LiSbS₂ (space group P2/c, monoclinic) by DFT-r2SCAN => cell volume per atom 22 Å^3/atom
Cu₂La (space group P6/mmm, hexagonal) by r2SCAN+rVV10 => cell volume per atom 20 Å^3/atom [measured: volume 20.81 Å³/atom (diffraction)]